| Crystal | Symmetry | Case | observed | Theory | Remark | Result |
|---|---|---|---|---|---|---|
| gold copper gallium oxide AuCuGa2O4 | P-6m2 | (11-20) facet, d_slab = 7.5 Å | - | PBEsol | - | surface energy 1.10 J/m2 |
| titanium tungsten molybdenum silicide TiWMo2Si8 | P4/mmm | neutral vacant W site (Va_{W}), vs. pure elements, 48 atoms/cell | - | r2SCAN+SOC | doubtful: it includes the strain energy of another functional's geometry | formation enthalpy 3.98 eV |
| Ca-Ga compound CaGa4 | I4/mmm | (100) facet, d_slab = 13.0 Å | - | HSE06 | doubtful: it includes the strain energy of another functional's geometry | surface energy 0.67 J/m2 |
| MnCl2Br2 | P-1 | Re substituting for Mn, 1 in 6 | - | r2SCAN+rVV10 | - | unit-cell parameter a 5.966 Å; length of lattice vector b 6.867 Å; unit-cell parameter c 6.954 Å; avg. dopant–NN distance (6 neighbors) 2.397 Å; relative variation of the volume per atom 0.910 % |
| nickel zinc carbide Ni6Zn2C | Fm-3m | neutral vacant Zn site (Va_{Zn}), vs. pure elements, 36 atoms/cell | - | r2SCAN | - | formation enthalpy 2.47 eV |
| Cu2MnSiS4 | Pmn21 | - | a = 7.526, b = 6.424, c = 6.182 Å (2 K, neutron powder diffraction, on the paper's own axes) | r2SCAN | - | unit-cell parameter a 7.491 Å; length of lattice vector b 6.380 Å; unit-cell parameter c 6.160 Å |
| InGaAlN3 | P63mc | Ti substituting for In, 1 in 8 | - | HSE06 | doubtful: it includes the strain energy of another functional's geometry | substitutional energy -2.62 eV |
| Sc6P2S3O | P-1 | neutral vacant Sc site (Va_{Sc}) (next to 3 P and 3 S), vs. pure elements, 36 atoms/cell | - | vdW-DF3-opt2 | doubtful: it includes the strain energy of another functional's geometry | formation enthalpy 2.94 eV |
| Ti4Co5Ag | P4/mmm | (110) surface, 4.2 Å film | - | PBEsol | - | E_vac − EF 4.17 eV |
| Mg2Cd3S3Te2 | R3m | (11-20) facet, d_slab = 4.3 Å | - | SCAN+rVV10 | - | calculated direct band gap 2.785 eV |
| Pb5Cd2Se2Te5 | Cm | - | - | PBE0 | - | calculated largest gap near EF 1.305 eV; calculated ε(lowest unoccupied) − ε(highest occupied) 1.305 eV |
| Sb2SSeI2 | Pm | - | - | PET-OMAD-S (machine-learned potential) | doubtful: it includes the strain energy of another functional's geometry | E_form -0.37 eV per atom |
| potassium sodium chromium oxide KNa2CrO4 | I-42m | (100) facet, d_slab = 8.6 Å | - | PBEsol | - | calculated band gap Eg 0.00 eV |
| SrCa2Zn9 | R-3m | - | - | PBEsol | - | calculated band gap Eg 0.00 eV |
| YZr3Al8 | R3m | - | - | PBEsol | - | D(E) averaged from about 0.4 eV below to about 0.4 eV above EF 0.404 states/eV per atom |
| Bi2As2Se3O4 | Amm2 | - | - | LDA | doubtful: it includes the strain energy of another functional's geometry | E_form -0.76 eV per atom |
| tungsten molybdenum rhenium sulfide WMo2ReS8 | Cm | atomically thin sheet, 1-layer | - | rev-vdW-DF2 | - | E_form -0.78 eV per atom |
| HgInPSe | R3m | (11-20) facet, d_slab = 6.3 Å | - | HSE06 | - | CBM depth below vacuum 4.08 eV |
| Mn-Fe compound MnFe7 | I4/mmm | - | - | r2SCAN | doubtful | second-order elastic constant C44 112.0 GPa; Poisson's ratio from the Hill-averaged bulk and shear moduli 0.299; aggregate compressional wave velocity VP 5.795 km/s; transverse acoustic velocity vT in polycrystalline form 3.102 km/s; Debye temperature (elastic) 448.4 K |
| Al2PN | Cm | (010) surface, 5.2 Å film | - | HSE06@PBE | - | ionization potential (IP) 6.12 eV |
| In3Al2PSb4 | Cm | (010) facet, d_slab = 6.6 Å | - | LDA | - | CBM depth below vacuum 4.67 eV |
| zeta′-Au5Sn | - | - | - | r2SCAN | - | D(E) averaged from about 0.4 eV below to about 0.4 eV above EF 0.270 states/eV per atom |
| KCdN3O6 | R3 | neutral O interstitial, 33-atom cell, from the pure elements | - | MACE-MPA-0 (machine-learned potential) | - | formation enthalpy -0.60 eV |
| CdZn4Se2Te3 | Cm | - | - | HSE06 | - | volume per atom 27.7 Å3/atom |
| CaZr2TeO8 | Cmmm | S substitutional on O (S_{O}) (next to 1 Ca, 1 Te and 1 Zr), 1 in every 16 substituted | - | r2SCAN | - | calculated largest gap near EF 2.352 eV; calculated ε(lowest unoccupied) − ε(highest occupied) 2.352 eV |
| NaBGeO4 | I-4 | (100) facet, d_slab = 9.6 Å | - | r2SCAN | - | calculated band gap Eg 2.61 eV |
| Ir-Pd-Sn compound IrPd2Sn4 | R-3m | (10-11) facet, d_slab = 10.8 Å | - | vdW-DF2 | - | D(E) averaged from about 0.2 eV below to about 0.2 eV above EF 0.519 states/eV per atom |
| In4GaTe3Se2 | R3m | - | - | LDA | doubtful | D(E) averaged from about 0.2 eV below to about 0.2 eV above EF 0.386 states/eV per atom |
| Ag2Nb2Se5S | Amm2 | - | - | HSE06 | - | calculated band gap Eg 0.00 eV |
| barium magnesium molybdenum oxide Ba2MgMoO6 | Fm-3m | Ca substitutional on Mg (Ca_{Mg}), 1 in every 4 substituted | - | HSE06 | doubtful: it includes the strain energy of another functional's geometry | substitutional energy -0.07 eV |
| cobalt nickel indium antimonide CoNiInSb | P21 | (100) facet, d_slab = 14.6 Å | - | HSE06 | - | E_vac − EF 4.44 eV |
| Mg-Rh-Al compound Mg2RhAl3 | R-3m | - | - | HISS | - | second-order elastic constant C33 239.7 GPa; second-order elastic constant C44 75.27 GPa; Poisson's ratio from the Hill-averaged bulk and shear moduli 0.229 |